Computed values

When BaSrTi2O6 (space group P4mm, tetragonal) is calculated with r²SCANh (remark: without LO-TO splitting), the ω_max(Γ) is 798 cm-1. When orthorhombic Ba2In2O5 is calculated with HSE06 hybrid DFT (remark: without LO-TO splitting), the ω_max(Γ) is 648 cm-1. When BaWO4-II is calculated with r²SCANh (remark: without LO-TO splitting), the ω_max(Γ) is 943 cm-1. In the lab, BaWO4 (scheelite, I41/a) shows a highest zone-centre phonon of 926 cm⁻¹ (single crystal, 300 K, Raman scattering). When La2W2O9 (space group P21/c, monoclinic) is calculated with r²SCAN+U (remark: without LO-TO splitting), the ω_max(Γ) is 885 cm-1. We ran r2SCAN meta-GGA on Pb3CrO6 (space group Cmc21) (remark: without LO-TO splitting) and found that its ω_max(Γ) is 936 cm-1. We ran r2SCAN meta-GGA on Ba3NiO4 (space group Pbam, orthorhombic) (remark: without LO-TO splitting) and found that its ω_max(Γ) is 541 cm-1. We ran r²SCAN+rVV10 on MgB2O4 (space group Pbcn, orthorhombic) (remark: without LO-TO splitting) and found that its ω_max(Γ) is 1608 cm-1. We ran r2SCAN meta-GGA on SrScO(BO3) (space group Pnma, orthorhombic) (remark: without LO-TO splitting) and found that its ω_max(Γ) is 1376 cm-1. When Cd2Nb2O7 (space group Fd-3m, cubic) is calculated with HSE06 hybrid DFT (remark: without LO-TO splitting), the ω_max(Γ) is 906 cm-1. We ran r²SCANh on Pb2PtO4 (space group Pbam, orthorhombic) (remark: without LO-TO splitting) and found that its ω_max(Γ) is 625 cm-1. When AsPO5 (space group P212121, orthorhombic) is calculated with HSE06 hybrid DFT (remark: without LO-TO splitting), the ω_max(Γ) is 1206 cm-1. We ran r2SCAN meta-GGA on Mn2InCr3Se8 (space group R-3m, rhombohedral) (remark: without LO-TO splitting) and found that its ω_max(Γ) is 274 cm-1. When Ta3O7F (space group Cmm2) is calculated with r²SCANh (remark: without LO-TO splitting), the ω_max(Γ) is 908 cm-1. When Bi2TeS2 (space group R3m, rhombohedral) is calculated with r²SCAN+rVV10 (remark: without LO-TO splitting), the ω_max(Γ) is 243 cm-1. When Ho3O4I (space group Cmcm, orthorhombic) is calculated with r2SCAN meta-GGA (remark: without LO-TO splitting), the ω_max(Γ) is 582 cm-1. When sphalerite ZnTe is calculated with r²SCAN+rVV10 (remark: without LO-TO splitting), the ω_max(Γ) is 181 cm-1. Experimentally, it has a highest zone-centre phonon of 176.8 cm⁻¹ (inelastic neutron scattering at room temperature). When SrMnTeO6 (space group P312, trigonal) is calculated with r2SCAN meta-GGA (remark: without LO-TO splitting), the ω_max(Γ) is 699 cm-1. We ran r2SCAN meta-GGA on Mg3MoO6 (space group R-3) (remark: without LO-TO splitting) and found that its ω_max(Γ) is 829 cm-1. We ran r²SCAN+U on Zn3Mo2O8(TeO3) (space group C2/m, monoclinic) (remark: without LO-TO splitting) and found that its ω_max(Γ) is 959 cm-1. We ran r2SCAN meta-GGA on calcite-type ScBO3 (space group R-3c, rhombohedral) (remark: without LO-TO splitting) and found that its ω_max(Γ) is 1235 cm-1. When SrSnTeO6 (space group P312) is calculated with r2SCAN meta-GGA (remark: without LO-TO splitting), the ω_max(Γ) is 686 cm-1. We ran HSEsol on MgCd4Te5 (space group I-4m2) (remark: without LO-TO splitting) and found that its ω_max(Γ) is 274 cm-1. We ran r²SCAN0 on Sr3SiO5 (space group I4/mcm, tetragonal) (remark: without LO-TO splitting) and found that its ω_max(Γ) is 974 cm-1. When MgZrO3 (space group R-3) is calculated with r2SCAN meta-GGA (remark: without LO-TO splitting), the ω_max(Γ) is 662 cm-1. When Zn5TeSe4 (space group I-4m2, tetragonal) is calculated with r²SCANh (remark: without LO-TO splitting), the ω_max(Γ) is 237 cm-1. We ran r²SCANh on BaY2(TeO3)4 (space group P-1, triclinic) (remark: without LO-TO splitting) and found that its ω_max(Γ) is 830 cm-1. We ran r2SCAN meta-GGA on Sr2Zn2As3 (space group C2/m) (remark: without LO-TO splitting) and found that its ω_max(Γ) is 241 cm-1. When Lu3CuO6 (space group P-1) is calculated with r²SCAN+U (remark: without LO-TO splitting), the ω_max(Γ) is 647 cm-1. We ran r2SCAN meta-GGA on C5A3 (Ca5Al6O14) (remark: without LO-TO splitting) and found that its ω_max(Γ) is 916 cm-1. We ran r²SCANh on CuTaO3 (space group R-3c, rhombohedral) (remark: without LO-TO splitting) and found that its ω_max(Γ) is 879 cm-1. When CdInAlSe4 (space group I-4, tetragonal) is calculated with r²SCANh (remark: without LO-TO splitting), the ω_max(Γ) is 369 cm-1. When B3 ZnO is calculated with r2SCAN meta-GGA (remark: without LO-TO splitting), the ω_max(Γ) is 390 cm-1. Experimentally, ZnO (P63mc) has a highest zone-centre phonon of 552 cm⁻¹ (the silent B1 mode, at 10 K, by inelastic neutron scattering, on a single crystal).